First-principles data

formula & space group & case & method & remark & result & measured \\
\hline
Ta$_{2}$VB$_{6}$ & P6/mmm, no. 191 & - & r2SCAN meta-GGA & the magnetic order is undecided & magnetic moment 0.1 μB per atom & - \\
Li$_{3}$SbS$_{4}$ (lithium tetrathioantimonate) & P$\bar{4}$3m, no. 215 & - & r2SCAN+rVV10 & - & formation energy -0.9 eV per atom & - \\
LaInSi & Imma & - & r2SCAN meta-GGA & - & density 6.16 g/cm³; energy above competing phases 24 meV/atom; cohesive energy 4.34 eV/atom; states at Fermi level 0.26 per eV per atom & - \\
H$_{2}$N-Si(O)(O)-NH-Si-OH dimer structure & - & - & r2SCAN ΔSCF with a full core hole & - & O 1s shift -0.62 eV; Si 2p shift of the right atom 1.34 eV & - \\
Au grown on +2%-strained Pd(100) at 280 K and a deposition rate of 0.001 ML/s & - & - & PBE hop and exchange barriers with kinetic Monte Carlo & - & atoms swapped into the seed 0.0 % & - \\
Ca$_{2}$PdPt(110) surface & Fm$\bar{3}$m, no. 225 & - & r2SCAN meta-GGA & - & work function 3.1 eV & - \\
L12 TiIr$_{3}$ & - & - & r2SCAN meta-GGA & - & volume 14 Å³ per atom & volume 14.21 Å³/atom (diffraction) \\
K$_{2}$HfTeO$_{6}$ & Fm$\bar{3}$m, no. 225 & - & r2SCAN meta-GGA & - & formation energy -2.3 eV per atom & - \\
Al on Si(110) & - & - & PBEsol line-up and work functions (HSE06 valence edge cancels) & - & pinning slope S 0.10 & - \\
Hf2Bi & C2/m & - & r2SCAN+rVV10 & - & formation energy -0.2 eV per atom & - \\
NpTe$_{2}$(011) surface & Immm, no. 71 & - & RPBE & - & adsorption energy of H by RPBE 0.64 eV & - \\
ZrRuSb(100) surface & F$\bar{4}$3m, no. 216 & - & r2SCAN+rVV10 & - & work function 3.7 eV & - \\
HfPdAg(110) surface & I4mm, no. 107 & - & r2SCAN meta-GGA & - & surface energy 1.6 J/m² & - \\
Ca2ZnGe2O7 & P-421m & - & r2SCAN+rVV10 & - & theoretical least direct gap 3.61 eV & - \\
BaUSi2O8 & Cmcm & - & r2SCAN meta-GGA & - & volume 15 Å³ per atom & - \\
TiMo$_{2}$B$_{4}$ & Immm, no. 71 & - & r2SCAN meta-GGA & - & magnetic moment 0.0 μB per atom & - \\
SmPdAl & Pnma, no. 62 & interstitial hydrogen atom & r2SCAN meta-GGA & 4f moments left out & binding energy of one added H atom 0.21 eV; volume that one added H atom takes up 3.2 Å³; change of the cell's net moment with one H atom added 0.00 μB & - \\
ZrTi$_{2}$B$_{6}$ & P6/mmm, no. 191 & - & r2SCAN meta-GGA & - & theoretical band gap 0.0 eV & - \\
GeF$_{2}$ (germanium(II) fluoride) & P2$_{1}$2$_{1}$2$_{1}$, no. 19 & (101) surface & r2SCAN+rVV10 & - & surface energy 0.2 J/m² & - \\
RbAc$_{2}$Ag$_{5}$Sn & P$\bar{6}$m2, no. 187 & - & r2SCAN meta-GGA & - & volume 30 Å³ per atom & - \\
silver containing trace antimony at 240 °C under an applied −0.8 GPa & - & - & DFT (PBEsol) & positive pressure is hydrostatic tension & solute-vacancy binding energy 0.227 eV; exchange barrier 0.518 eV; solute's relaxation volume 6.74 Å³ & - \\
Pt$_{5}$GaP & P4/mmm, no. 123 & - & r2SCAN+rVV10 & - & volume 15 Å³ per atom & - \\
HfNb$_{7}$B$_{8}$S$_{8}$(0001) surface & P3m1, no. 156 & - & r2SCAN meta-GGA & - & surface energy 0.0 J/m² & - \\
ZnBeS$_{2}$ & Pmc2$_{1}$, no. 26 & - & r2SCAN meta-GGA & - & theoretical least direct gap 3.88 eV & - \\
PdCu4 & P213 & - & DFT (PBE) & - & volume 13 Å³ per atom & PdCu4 (P42/m): volume 12.44 Å³/atom (diffraction) \\
ZnAlF$_{5}$ & C2/c, no. 15 & - & r2SCAN meta-GGA & - & density 3.90 g/cm³; cohesive energy 4.63 eV/atom & - \\
Sr$_{3}$Zr$_{2}$O$_{7}$ & I4/mmm, no. 139 & - & HSE06 hybrid DFT & - & theoretical band gap 4.8 eV & - \\
MgZrSi & P4/nmm, no. 129 & - & r2SCAN+rVV10 & - & magnetic moment 0.0 μB per atom & - \\
Th2RuPdPb & Pmc21 & (010) surface & RPBE & - & adsorption energy of N by RPBE -1.23 eV & - \\
Mg(pyrazine)2NbOF5 at +0.65% strain & - & - & r2SCAN-D4 geometry with van der Waals radii & - & free diameter at the neck 3.50 Å & - \\
ScRhV$_{2}$O$_{8}$ & C2/m, no. 12 & - & HSE06 hybrid DFT & - & theoretical least direct gap 3.31 eV & - \\
TiC on nitride planes Al·Al·Al·Al·Al·Al·Al·Al·Al·Al·Al·Al·Al on GaN at +0% strain, In in channel plane 4 & - & - & LDA & planes in order from the GaN & sheet density 24.8 10¹²/cm²; least buckling of a nitride plane 0.55 Å; depth of the electron gas 7.44 Å; subband splitting 1.01 eV & - \\